| Crystal | Space group | System | expt. | Functional | Remark | Result |
|---|---|---|---|---|---|---|
| vacancy-ordered double perovskite Cs₂TeCl₆ | Fm3̄m | - | a = 10.447 Å (cubic, X-ray diffraction), density 3.51 g/cm³ (cubic) | DFT (PBE) | - | cell length a 10.84 angstrom; crystallographic density Dx 3.159 g/cm^3; mean nearest-neighbour (NN) spacing 2.860 angstrom; average distance from Cs to its 12 nearest neighbors 3.835 angstrom |
| Fe₂Co₂Ni₃Pt | I4mm | - | - | DFT (PBEsol) | - | formation enthalpy 0.0 eV per atom |
| In2WO6 | P42/mnm | (001) surface, 14.5 Å film | - | DFT (PBE) | - | ionisation energy 4.8 eV |
| HfSSe | P3m1 | P on the Se site, 1 of 9 replaced | - | r2SCAN+D3(BJ) | - | calculated largest eigenvalue gap in the neighborhood of the Fermi level 0.935 eV; calculated highest occupied to lowest unoccupied eigenvalue gap 0.000 eV |
| hcp Ag(112̄0) surface | P6₃/mmc | 5.9 Å slab | Ag (Fm-3m): mean surface energy 1.14 J/m² (crystal-vapour) | rev-vdW-DF2 | doubtful: it includes the strain energy of another functional's geometry | E_surf 1.2 J m⁻² |
| SnSi₂C₃ | Imm2 | 2D sheet, 1 monolayer | - | rev-vdW-DF2 | doubtful | work function φ 5.2 eV |
| MnSe | P63/mmc | (10-10) surface, 6.5 Å film | - | DFT (PBE) | not the ground state | net spin moment 2.1 μ_B/atom |
| Ge₄H | - | 2D sheet, outermost H replaced by Cl | - | HSE06 hybrid DFT | - | ionisation energy 6.3 eV |
| GeSiN₂O(100) surface | P2₁ | 19.2 Å slab | - | DFT (PBE) | - | E_vac − E_CBM 3.8 eV |
| Mg₄Zn₃O₇ | C2/m | - | - | r2SCAN meta-GGA | - | cell length a 9.480 angstrom; lattice constant b 4.226 angstrom; length of lattice vector c 6.687 angstrom |
| MgCr₂O₄ | I4₁/amd | - | MgCr2O4 (Fd-3m): band gap 2.98 eV (nanostructure) | DFT (PBEsol) | - | calculated largest eigenvalue gap in the neighborhood of the Fermi level 1.372 eV; calculated highest occupied to lowest unoccupied eigenvalue gap 1.372 eV |
| ordered In₀.₂Al₀.₈P(112̄0) surface | R3m | 7.8 Å slab | - | DFT (PBE) | - | E_vac − E_CBM 4.3 eV |
| In₂CS | P3m1 | Sn on the In site (4-fold site), +1% biaxial strain in the (0001) plane (indexed on the ordered cell), 12.5% Sn doping | - | DFT (PBEsol) | - | cell length a 3.828 angstrom; length of lattice vector c 6.624 angstrom; avg. dopant–NN distance 2.161 angstrom; lattice volume change on a per-atom basis 0.558 % |
| Bi₃SbSe₄Te₂ | - | 2D sheet | - | PET-MAD-S 1.6 (machine-learned potential) | - | formation enthalpy -0.3 eV per atom |
| zincblende FeN(110) surface | - | 9.0 Å slab | - | r2SCAN meta-GGA | doubtful: it includes the strain energy of another functional's geometry | E_surf 1.8 J m⁻² |
| HfNb₃N₄(100) surface | Imm2 | 4.5 Å slab | - | DFT (PBE) | - | density of states within about 0.2 eV of the Fermi energy 0.693 states/eV per atom |